Simulation summary

CuCrO2 in C2/m by vdW-DF-cx → largest on-site spin moment 2.561 Bohr magnetons; vs measured: CuCrO2 (R-3m): ordered moment = 2.8 μB (single crystal, for Cr, 5 K, neutron diffraction)
spinel Sc2MnSe4 by r2SCAN → largest on-site spin moment 4.388 Bohr magnetons; vs measured: ordered moment = 3.57 μB (for Mn, 1.25 K, neutron powder diffraction)
NiClI in R3m, sheet, 2 layers by LDA → largest on-site spin moment 0.000 Bohr magnetons
MnZnCl4, sheet by PBE+U → largest on-site spin moment 4.620 Bohr magnetons
SiGeN2O in P21, F substituting for O, 25% F by PBEsol (remark: doubtful) → largest on-site spin moment 0.332 Bohr magnetons
CdCl2-type cobalt(II) chloride, atomically thin sheet, 3 layers by r2SCAN+rVV10 → largest on-site spin moment 2.625 Bohr magnetons
alpha-copper metavanadate(100) surface in P-1, #2, 6.7 Å film by r2SCAN+D3(BJ) (remark: doubtful) → largest on-site spin moment 0.622 Bohr magnetons
orthorhombic copper metasilicate (CuSiO3) in Pmma, #51, atomically thin sheet, 1 layer by PBE+D3(BJ) (remark: not the ground state) → largest on-site spin moment 0.627 Bohr magnetons
monoclinic Li4Nb3Mn3Te2O16 in Cm, #8 by PBEsol (remark: not the ground state) → largest on-site spin moment 4.379 Bohr magnetons
La2FeAlO6 in R-3, (11-20) surface, 11.1 Å film by r2SCAN (remark: not the ground state) → largest on-site spin moment 3.899 Bohr magnetons
monoclinic RuCo5(100) surface in C2/m, #12, 6.1 Å film by PBEsol → largest on-site spin moment 1.754 Bohr magnetons
double perovskite barium neodymium niobate by r2SCAN → largest on-site spin moment 2.680 Bohr magnetons
tetragonal cadmium chromium sulfide (CdCr2S4) in I4_1/amd, #141 by PBEsol+U → largest on-site spin moment 3.216 Bohr magnetons; vs measured: CdCr2S4 (normal cubic spinel, Fd-3m): ordered moment = 3 μB (single crystal, for Cr, 2 K, SQUID magnetometry)
willemite-II silicon nitride, neutral Si vacancy (V(Si)), 28-atom cell by PBE (remark: doubtful) → largest on-site spin moment 0.235 Bohr magnetons
rhombohedral NaSbSeTe in R3m, #160, neutral Sb-on-Na antisite defect (Sb(Na)), 28-atom cell by PBEsol → largest on-site spin moment 0.001 Bohr magnetons
rhombohedral NaLiSbNbO6 in R3, #146, Mo substitutional on Sb (Mo(Sb)), 1 in 4 by PBE (remark: doubtful) → largest on-site spin moment 0.357 Bohr magnetons
tetragonal ThMn2Ge2 in I4/mmm, #139 by r2SCAN (remark: doubtful: the result may owe much to the strain of another method's geometry) → largest on-site spin moment 3.128 Bohr magnetons; vs measured: ThMn2Ge2 (phase not stated): ordered moment = 1.8 μB (for Mn, 80 K, approximate, common to the compound series, neutron diffraction)
orthorhombic Zr4CrN5 in Immm, #71 by HSE06 → largest on-site spin moment 2.781 Bohr magnetons
CrF3 in R-3c by PBEsol → largest on-site spin moment 2.373 Bohr magnetons; vs measured: ordered moment = 3 μB (for Cr, 4.2 K)
CdH2O2, N substitutional on O (N(O)) in a sheet, 1 in 14 by PBEsol → largest on-site spin moment 0.207 Bohr magnetons
monoclinic NiPO3 in C2/m, #12 by HSEsol (remark: not the ground state) → largest on-site spin moment 1.714 Bohr magnetons
Co3Sn2S2 in R-3m by HSE06 → largest on-site spin moment 0.540 Bohr magnetons; vs measured: ordered moment = 0.3 μB (rhombohedral shandite, for Co, earlier transport measurements as cited)
tetragonal Fe2CoPd(110) surface in P4/mmm, #123, 5.8 Å film by PBE (remark: doubtful: differences from other cells or methods may come from unequal k-meshes, smearings or other settings) → largest on-site spin moment 3.007 Bohr magnetons
tetragonal HfZrSiGeO8 in I-4, #82, Nb substitutional on Zr (Nb(Zr)), 1 in 4 by PBE (remark: doubtful) → largest on-site spin moment 0.552 Bohr magnetons